Calculated properties

Within MACE-MPA-0 (machine-learned potential), AgRu in P-6m2 (remark: without LO-TO splitting) is found to have a maximum zone-center phonon frequency (no LO-TO splitting) of 161 cm^-1. A 2D slab of MoS$_{2}$ (+1% uniaxial strain along the shortest lattice vector) was studied in PBE0@PBE, where its E$_{vac}$ − E$_{VBM}$ equals 6.47 eV. Within GLLB-SC, ZnTe in P63mc is found to have a hole eff. mass (directional harmonic avg.) of 0.236 m₀. In the lab, ZnTe (zincblende, F-43m) shows a hole mass of 0.68 m_e (300 K). Zn$_{6}$STe$_{5}$ in Cm (+2% equibiaxial strain in (010)) was studied in HSE06@PBE, where its calculated E$_{g}$^dir equals 1.364 eV. Within r2SCAN+rVV10, Zr$_{5}$AsPTe$_{4}$ in R3m is found to have a DOS within ~0.4 eV of E$_{F}$ of 0.298 states/eV per atom. ordered Sn$_{0.25}$Si$_{0.75}$O$_{2}$ in Immm was studied in HSE06, where its calculated band-gap energy equals 4.96 eV. Within LDA, Y$_{4}$Sb$_{2}$Te$_{3}$ in P-43m (remark: doubtful: it includes the strain energy of another functional's geometry) is found to have a formation energy of -0.71 eV per atom. PbHgSSe in Pmm2 was studied in r2SCAN, where its volume per atom equals 32.6 Å3/atom. Within PET-MAD-S 1.6 (machine-learned potential), orthorhombic InS is found to have a lowest Γ-point phonon frequency excluding acoustic modes (imaginary reported as negative) of 40.66 cm^-1. CSi2O6 in C222 was studied in r2SCAN (remark: doubtful: it includes the strain energy of another functional's geometry), where its formation energy equals -2.26 eV per atom. SrCaHf2O6 in P4/mmm (at 6 GPa) was studied in HSE06@PBE, where its calculated E$_{g}$^dir equals 5.654 eV. NiAl in R-3m was studied in r2SCAN, where its DOS within ~0.2 eV of E$_{F}$ equals 0.379 states/eV per atom, its mean Fermi velocity ⟨v$_{F}$⟩ equals 6.633 10⁵ m/s and its energy per atom referenced to the P213 structure equals 239.8 meV/atom. Within r2SCAN+rVV10, pyrite-type PdSe$_{2}$ (starting from the pyrite prototype) is found to have a DOS within ~0.4 eV of E$_{F}$ of 0.538 states/eV per atom, a G$_{H}$ of 18.62 GPa, a VRH Young's modulus of 52.54 GPa, an elastic stiffness constant C$_{11}$ of 110.9 GPa, an elastic stiffness constant C$_{12}$ of 91.41 GPa and an elastic stiffness constant C$_{44}$ of 28.69 GPa. CoNiAu$_{2}$Sn$_{4}$ in P2/m (biaxially strained by +3% in the (100) plane, cell otherwise fixed) was studied in LAK, where its DOS within ~0.2 eV of E$_{F}$ equals 0.470 states/eV per atom. Within PBE, hcp Ti (+2.4% equibiaxial strain in (0001)) is found to have a volume per atom of 17.8 Å3/atom. In the lab, unstrained Ti (P63/mmc) shows a volume of 17.66 Å³/atom (diffraction). Within PBEsol, WTaIr2Co4 in Amm2 is found to have a DOS within ~0.2 eV of E$_{F}$ of 0.777 states/eV per atom, an electron spin polarization in an energy window around E$_{F}$ of 4.79 % and a maximum atom-resolved spin moment of 0.206 μ_B. Within PBEsol, HfVO4 in Cmmm (+3% biaxial strain in the (001) plane) is found to have a lattice parameter along the a axis of 6.722 Å, a b of 6.787 Å, a unit cell dimension c of 3.008 Å, a ρ of 7.101 g/cm³, an average nearest-neighbour interatomic distance of 1.977 Å and a min. V–1NN distance of 1.955 Å. Within PBEsol, Ni$_{3}$TeO$_{6}$ in R3 is found to have a formation energy of -0.89 eV per atom. Experimentally, it has a formation enthalpy of -1265 kJ/mol (powder, 298 K, transpiration vapour pressure). Within PBE, TiWO$_{5}$ in I4mm (remark: doubtful) is found to have a hole eff. mass (directional harmonic avg.) of 1.425 m₀. Within Stillinger-Weber (force field), zinc-blende ZnSe in F-43m (-2.4% uniaxial strain along [110]) is found to have an energy relative to the unstrained structure of 2.935 meV/atom and a uniaxial tensile stress (negative in compression) of -1.749 GPa. CuSc$_{2}$PbO$_{6}$ in P-6m2 was studied in PBE, where its DOS within ~0.2 eV of E$_{F}$ equals 0.310 states/eV per atom, its electron spin polarization in an energy window around E$_{F}$ equals 31.55 % and its maximum atom-resolved spin moment equals 0.154 μ_B. Within MEAM (force field), Fe$_{2}$Co$_{2}$Ni in R3m is found to have a G$_{H}$ of 68.72 GPa, a VRH Young's modulus of 184.2 GPa, an elastic stiffness constant C$_{11}$ of 305.6 GPa, an elastic stiffness constant C$_{12}$ of 143.5 GPa, an elastic stiffness constant C$_{13}$ of 127.5 GPa and an elastic stiffness constant C$_{33}$ of 322.2 GPa. Within PW91, ordered ScGa$_{0.5}$Al$_{0.5}$O$_{3}$ in P-6m2 (-2.4% equibiaxial strain in (0001)) is found to have an electron effective mass of 0.57 m₀. Within HSE06@PBE, TlGaSeTe in Fmmm (-2% uniaxial strain along [100]) is found to have a calculated band-gap energy of 0.78 eV. Within PBEsol, Co$_{3}$Au$_{3}$Sn$_{2}$ in R-3m is found to have a lattice parameter along the a axis of 4.086 Å, a ρ of 12.74 g/cm³ and an average nearest-neighbour interatomic distance of 2.568 Å. Bi$_{3}$AsO$_{7}$ in P-1 was studied in PBE, where its ρ equals 8.324 g/cm³, its average nearest-neighbour interatomic distance equals 2.008 Å, its lattice parameter along the a axis equals 6.448 Å, its b equals 7.141 Å, its unit cell dimension c equals 7.570 Å and its average of the 6 shortest interatomic distances from the As site equals 1.893 Å. Within PBEsol, ordered Ta$_{0.25}$Nb$_{0.75}$S$_{2}$ in Cmmm is found to have a formation energy of -0.97 eV per atom. YAuO$_{2}$ in P6$_{3}$/mmc (+1.5% equibiaxial strain in (0001)) was studied in HSE06@PBE, where its calculated band-gap energy equals 3.54 eV. KZnLaH$_{6}$ in P3m1 (sheared by +4.5% between the [0001] and [1-100] axes) was studied in PBEsol, where its energy relative to the unstrained structure equals 2.537 meV/atom and its shear stress component equals 1.632 GPa. diaspore-type HGaO$_{2}$ was studied in PBE, where its θ$_{D}$ from elastic constants equals 614.9 K. Within PBE, cubic PbF$_{2}$ (sheared by +3% between the [110] and [001] axes) (remark: without LO-TO splitting) is found to have a maximum zone-center phonon frequency (no LO-TO splitting) of 239 cm^-1. In experiments on unstrained PbF2 (Fm-3m), the highest zone-centre phonon is 257 cm⁻¹ (300 K, Raman scattering). Within PBEsol, HfO$_{2}$ in P4$_{2}$/nmc (-0.5% equibiaxial strain in (001)) is found to have a low-frequency dielectric constant of 51.5. Measurements on unstrained HfO2 (phase not stated) find a static permittivity of 25 (298 K).